{"formula": "vanadium(IV) telluride", "sg": "No. 186", "measured": "VTe2 (C2/m): volume = 24.47 Å³/atom (diffraction)", "xc": "r²SCAN+rVV10", "average volume per atom [A^3/atom]": 26.4}